Within GGA-PBE, Al1 Bi1 Ga1 P1 [Pmm2] is found to have a bulk modulus of 52 GPa. C1 Nb1 P1 Ti1 [R3m] was studied in PET-OMat-S (machine-learned potential), where its bulk modulus equals 192 GPa. Within PET-OMat-S (machine-learned potential), Fe3 In1 O6 [R3] is found to have a bulk modulus of 172 GPa. vanadium monoxide (VO) [Pm$\bar{3}$m] was studied in r2SCAN meta-GGA, where its bulk modulus equals 282 GPa. Measurements on Fe (Im-3m) find a bulk modulus of 165 GPa. Within GGA-PBEsol, bcc iron [Im$\bar{3}$m] is found to have a bulk modulus of 225 GPa. Al2 Ga1 P2 Sb1 [Imm2] was studied in GGA-PBEsol, where its bulk modulus equals 73 GPa. Within GGA-PBE, C2 Nb1 Ta1 [P4/mmm] is found to have a bulk modulus of 314 GPa. Within MACE-MPA-0 (machine-learned potential), Fe9AuSn2 [Cmmm] is found to have a bulk modulus of 148 GPa. Within PET-OMat-S (machine-learned potential), Ge1 Mo2 Si7 Ta2 [Imm2] is found to have a bulk modulus of 182 GPa. W6PtCo [Pm-3] was studied in EAM (force field), where its bulk modulus equals 271 GPa. Cd1 Te2 Zn1 [P3m1] was studied in r2SCAN meta-GGA, where its bulk modulus equals 44 GPa. Within PET-OMat-S (machine-learned potential), Al5 Nb1 Ti2 [Pmm2] is found to have a bulk modulus of 116 GPa. In the lab, Sn (I4/mmm) shows a bulk modulus of 56.65 GPa (body-centered tetragonal, high-pressure phase, extrapolated to zero pressure, diamond anvil XRD). Within PET-OMat-S (machine-learned potential), bct tin [I4/mmm] is found to have a bulk modulus of 49 GPa. Within DFT-LDA, MoZrN2 [P-6m2] is found to have a bulk modulus of 317 GPa. Experimentally, LaAlO3 (R-3c) has a bulk modulus of 195.8 GPa (average of Carpenter et al.'s measured elastic constants). cubic perovskite lanthanum aluminate was studied in PBE+D3, where its bulk modulus equals 191 GPa. Within PET-OMat-S (machine-learned potential), VCuNi [Imm2] is found to have a bulk modulus of 179 GPa.